DFT results

A neutral vacancy on the Ge sublattice (V_{Ge}) (4-fold site) in Ge3 N8 Si2 Sn1 in C2/m, no. 12 (28-atom cell) was studied in AM05 (remark: doubtful: the moment doesn't fit the electron count, so bands are partly filled on this k-mesh), where its calculated widest band gap in the vicinity of the Fermi level equals 1.475 eV and its calculated gap between the highest occupied and lowest unoccupied levels equals 0.000 eV. Within hybrid DFT (HSE06), a Hf-on-Sc substitution (Hf_{Sc}) in Al1 Lu2 O6 Sc1 in R3, no. 146 (1 in 4) is found to have a calculated widest band gap in the vicinity of the Fermi level of 4.146 eV, a calculated gap between the highest occupied and lowest unoccupied levels of 1.362 eV, a cell spin magnetic moment of 1 μ_B and a highest spin magnetic moment among all atomic sites of 0.097 μ_B. Within hybrid DFT (HSE06), a neutral vacancy on the I sublattice (V_{I}) (site 2 of 2) in Bi1 I6 Na2 Tl1 in R3, no. 146 (30-atom cell) is found to have a calculated widest band gap in the vicinity of the Fermi level of 1.524 eV, a calculated gap between the highest occupied and lowest unoccupied levels of 1.524 eV, a cell spin magnetic moment of 1 μ_B and a highest spin magnetic moment among all atomic sites of 0.477 μ_B. Within HSE06@PBE, Cd1 Mg2 Te4 Zn1 in Cm, no. 8 is found to have a calculated widest band gap in the vicinity of the Fermi level of 2.121 eV and a calculated gap between the highest occupied and lowest unoccupied levels of 2.121 eV. C1 O3 Sr1 in Imm2, no. 44 was studied in hybrid DFT (HSE06), where its calculated widest band gap in the vicinity of the Fermi level equals 6.303 eV and its calculated gap between the highest occupied and lowest unoccupied levels equals 6.303 eV. Ba1 Cl1 N1 Sr1 in R3m, no. 160 was studied in hybrid DFT (HSE06), where its calculated widest band gap in the vicinity of the Fermi level equals 2.533 eV and its calculated gap between the highest occupied and lowest unoccupied levels equals 2.533 eV. A neutral vacancy on the Ge sublattice (V_{Ge}) in Ge2 Lu2 O7 in C2/m, no. 12 (33-atom cell) was studied in HISS (remark: doubtful), where its calculated widest band gap in the vicinity of the Fermi level equals 4.255 eV. Within HSEsol, a Sb-on-Bi substitution (Sb_{Bi}) (site 2 of 2) in Bi2 Ca1 Hf1 O6 in R3, no. 146 (1 in 6) is found to have a calculated widest band gap in the vicinity of the Fermi level of 3.953 eV and a calculated gap between the highest occupied and lowest unoccupied levels of 3.953 eV. Ca2MgSe3 in Immm was studied in B1WC, where its calculated widest band gap in the vicinity of the Fermi level equals 3.233 eV and its calculated gap between the highest occupied and lowest unoccupied levels equals 3.233 eV. A Ga-on-In substitution (Ga_{In}) (next to 3 As and 1 P) in CuPt-ordered InP0.5As0.5 (1 in 14) was studied in DFT (r2SCAN), where its calculated widest band gap in the vicinity of the Fermi level equals 0.548 eV and its calculated gap between the highest occupied and lowest unoccupied levels equals 0.548 eV. Within hybrid DFT (HSE06), Bi4V2O11 in P-1 is found to have a calculated widest band gap in the vicinity of the Fermi level of 3.550 eV and a calculated gap between the highest occupied and lowest unoccupied levels of 3.550 eV. A neutral vacancy on the Zn sublattice (V_{Zn}) (site 4 of 4) in Mg2 S3 Se3 Zn4 in Cm, no. 8 (24-atom cell) was studied in hybrid DFT (HSE06), where its calculated widest band gap in the vicinity of the Fermi level equals 2.172 eV, its calculated gap between the highest occupied and lowest unoccupied levels equals 0.000 eV, its cell spin magnetic moment equals 2 μ_B and its highest spin magnetic moment among all atomic sites equals 0.379 μ_B. Within HSE06+SOC, Na2 Sb1 Sc1 Te4 in P2/m, no. 10 is found to have a calculated widest band gap in the vicinity of the Fermi level of 1.347 eV and a calculated gap between the highest occupied and lowest unoccupied levels of 1.347 eV. Within HISS, a Cd-on-Zn substitution (Cd_{Zn}) (next to 4 Te) in Hg2 S1 Te3 Zn2 in Cm, no. 8 (1 in 8) is found to have a calculated widest band gap in the vicinity of the Fermi level of 0.896 eV and a calculated gap between the highest occupied and lowest unoccupied levels of 0.896 eV. Pb3SSe2 in C2/c was studied in DSH, where its calculated widest band gap in the vicinity of the Fermi level equals 0.753 eV and its calculated gap between the highest occupied and lowest unoccupied levels equals 0.753 eV. I1 Mg2 S2 Te5 Zn6 in Cm, no. 8 (middle pair) was studied in HISS (remark: doubtful), where its calculated widest band gap in the vicinity of the Fermi level equals 1.956 eV. Within hybrid DFT (HSE06), a neutral Ti-on-Ge antisite (Ti_{Ge}) in Ge1 O8 Ti2 Zr1 in Cmm2, no. 35 (48-atom cell) is found to have a calculated widest band gap in the vicinity of the Fermi level of 3.389 eV and a calculated gap between the highest occupied and lowest unoccupied levels of 3.389 eV. zinc-blende Si0.5Ge0.5 was studied in hybrid DFT (HSE06), where its calculated widest band gap in the vicinity of the Fermi level equals 1.266 eV and its calculated gap between the highest occupied and lowest unoccupied levels equals 1.266 eV. In the lab, Si0.5Ge0.5 (alloy, amorphous) shows an optical gap of 1.43 eV (film, hydrogenated a-Si,Ge:H, about 50 at.% Ge, magnetron sputtered, Tauc plot). I6 K1 Pb2 Rb1 in R3, no. 146 was studied in DFT (PBEsol), where its calculated widest band gap in the vicinity of the Fermi level equals 1.882 eV and its calculated gap between the highest occupied and lowest unoccupied levels equals 1.882 eV. A Ge-on-As substitution (Ge_{As}) in As2 Ga4 In1 P3 in I-4m2, no. 119 (1 in 6) was studied in hybrid DFT (HSE06), where its calculated widest band gap in the vicinity of the Fermi level equals 1.185 eV and its calculated gap between the highest occupied and lowest unoccupied levels equals 0.000 eV. Within PBE0, a Zn-on-Cd substitution (Zn_{Cd}) (next to 1 Se and 3 Te) in ordered CdSe0.5Te0.5 in P3m1, no. 156 (1 in 16) is found to have a calculated widest band gap in the vicinity of the Fermi level of 1.738 eV and a calculated gap between the highest occupied and lowest unoccupied levels of 1.738 eV. A Na-on-Ag substitution (Na_{Ag}) in chalcopyrite AgInSe2 in I-42d, no. 122 (1 in 8) was studied in SCAN+rVV10, where its calculated widest band gap in the vicinity of the Fermi level equals 0.403 eV and its calculated gap between the highest occupied and lowest unoccupied levels equals 0.403 eV. When undoped AgInSe2 (chalcopyrite, I-42d) is measured, the band gap is 1.22 eV (300 K, optical absorption). A Nb-on-Sn substitution (Nb_{Sn}) in Cd1 Se4 Sn1 Zn1 in I-4, no. 82 (1 in 5) was studied in hybrid DFT (HSE06), where its calculated widest band gap in the vicinity of the Fermi level equals 1.211 eV, its calculated gap between the highest occupied and lowest unoccupied levels equals 0.777 eV, its cell spin magnetic moment equals 1 μ_B and its highest spin magnetic moment among all atomic sites equals 0.681 μ_B. Cu2 Ge1 Se1 Te2 in Cm, no. 8 was studied in hybrid DFT (HSE06), where its calculated widest band gap in the vicinity of the Fermi level equals 0.634 eV and its calculated gap between the highest occupied and lowest unoccupied levels equals 0.634 eV. Within hybrid DFT (HSE06), a neutral Se-on-Hg antisite (Se_{Hg}) (site 3 of 3) in Cd1 Hg6 Se8 Zn1 in P-42m, no. 111 (32-atom cell) is found to have a calculated widest band gap in the vicinity of the Fermi level of 0.650 eV and a calculated gap between the highest occupied and lowest unoccupied levels of 0.650 eV. A neutral Zr self-interstitial (Zr_{i}) in ordered Hf0.75Zr0.25O2 in Pmm2, no. 25 (24-atom cell) was studied in DFT (LDA), where its calculated widest band gap in the vicinity of the Fermi level equals 2.466 eV and its calculated gap between the highest occupied and lowest unoccupied levels equals 1.093 eV. Within hybrid DFT (HSE06), a neutral vacancy on the Se sublattice (V_{Se}) in Ge1 Ir1 Se1 in P-1, no. 2 (36-atom cell) is found to have a calculated widest band gap in the vicinity of the Fermi level of 0.492 eV and a calculated gap between the highest occupied and lowest unoccupied levels of 0.492 eV. An Er-on-Gd substitution (Er_{Gd}) in zircon GdVO4 (1 in 6) was studied in DFT (PBEsol), where its calculated widest band gap in the vicinity of the Fermi level equals 1.566 eV and its calculated gap between the highest occupied and lowest unoccupied levels equals 0.645 eV. A neutral vacancy on the O sublattice (V_{O}) in O6 Po1 Pt1 Sr1 in P312, no. 149 (27-atom cell) was studied in r2SCAN0 (remark: doubtful), where its calculated widest band gap in the vicinity of the Fermi level equals 2.250 eV. Br1 I2 Nb1 O1 in C2, no. 5 was studied in HSE06+D3(BJ), where its calculated widest band gap in the vicinity of the Fermi level equals 1.872 eV and its calculated gap between the highest occupied and lowest unoccupied levels equals 1.872 eV. Within vdW-DF3-opt2, a Sb-on-Hg substitution (Sb_{Hg}) in Cu2 Hg1 Se4 Si1 in Pmn2_1, no. 31 (1 in 4) is found to have a calculated widest band gap in the vicinity of the Fermi level of 0.217 eV and a calculated gap between the highest occupied and lowest unoccupied levels of 0.000 eV. Within hybrid DFT (HSE06), a Pb-on-In substitution (Pb_{In}) in In1 O1 in I4/mmm, no. 139 (25% Pb) is found to have a calculated widest band gap in the vicinity of the Fermi level of 0.402 eV and a calculated gap between the highest occupied and lowest unoccupied levels of 0.000 eV.